Computed values

[PBEsol] Hf2TiNbN4 [R3m], +2% biaxial strain in the (0001) plane: calculated E_g = 0.00 eV
[HSE06@PBE] M-type YTaO4: calculated E_g = 5.99 eV; vs experimental value: band gap 5.0 eV (transmittance)